chalcopyrite zinc silicon phosphide (I-42d) by MS2 -> volume 18.8 Å³ per atom
hcp yttrium by rev-vdW-DF2 -> volume 31.9 Å³ per atom [measured: volume 33.01 Å³/atom (diffraction)]
antifluorite lithium telluride by revPBE+D3 -> volume 20.6 Å³ per atom [measured: volume 22.93 Å³/atom (diffraction)]
Ni3Ti-type HfPd3 by LDA -> volume 15.1 Å³ per atom [measured: volume 15.57 Å³/atom (diffraction)]
tetragonal Cs5P5Se12 (P-4) by optB86b-vdW -> volume 32.6 Å³ per atom [measured: volume 33.46 Å³/atom (292 K, diffraction)]
orthorhombic RuGa2 (Fddd) by r²SCAN+rVV10 -> volume 13.9 Å³ per atom
Cs2KMnF6 (Fm-3m) by revTPSS -> volume 19.0 Å³ per atom
C15 GdPt2 by HSE06+D3 -> volume 17.9 Å³ per atom [measured: volume 18.54 Å³/atom (diffraction)]
rock salt vanadium monoxide by PBE -> volume 9.5 Å³ per atom [measured: volume 8.74 Å³/atom (diffraction)]
monoclinic phosphoric acid (P2_1/c) by revTPSS (remark: it relaxed far from the starting structure) -> volume 12.1 Å³ per atom [measured: volume 10.14 Å³/atom (diffraction)]
monoclinic cesium carbonate (P2_1/c) by r²SCAN0 -> volume 21.0 Å³ per atom [measured: volume 21.21 Å³/atom (diffraction)]
hexagonal ZrIrSn (P-62c) by revPBE+D3 -> volume 18.6 Å³ per atom [measured: ZrIrSn (P-62m): volume 18.88 Å³/atom (diffraction)]
alpha-silver gallium oxide by revTPSS -> volume 12.1 Å³ per atom [measured: AgGaO2 (Pna21): volume 13.59 Å³/atom (293 K, diffraction)]
L12 ScPt3 by revPBE+D3 -> volume 15.2 Å³ per atom [measured: volume 15.45 Å³/atom (diffraction)]
ReCl3 (R-3m) by LDA -> volume 24.5 Å³ per atom [measured: volume 26.13 Å³/atom (diffraction)]
half-Heusler MnNiSb (F-43m) by vdW-DF2 -> volume 18.9 Å³ per atom [measured: volume 17.29 Å³/atom (diffraction)]